Crystal	Space group	Case	Theory	Atomic volume [A^3/atom]	experiment
Ga$_{3}$O$_{4}$	Fd$\bar{3}$m, #227	+1.6% uniaxial strain along [001]	DFT-PBE	11.5	-
NiPS$_{3}$ (nickel phosphorus trisulfide)	C2/m, #12	-	rev-vdW-DF2	18.1	-
CoV$_{2}$	Fm$\bar{3}$m, #225	-	DFT (LDA)	13.3	-
Ti$_{2}$CCd MAX phase	-	-	DFT-PBE	15.2	-
alpha-CTa$_{2}$	-	-	DFT-PBE	14.0	volume 13.77 Å³/atom (293 K, diffraction)
L10 FeNi	-	-	MACE-MPA-0 (machine-learned potential)	11.4	volume 11.49 Å³/atom (diffraction)
ScV4Cu3O12	C2/m	-	PBE+U	10.1	-
HfGeO$_{4}$ (hafnium germanate)	Cmmm, #65	+3% biaxial strain in the (001) plane	SevenNet-l3i5 (machine-learned potential)	11.7	unstrained HfGeO4 (I41/a): volume 10.34 Å³/atom (diffraction)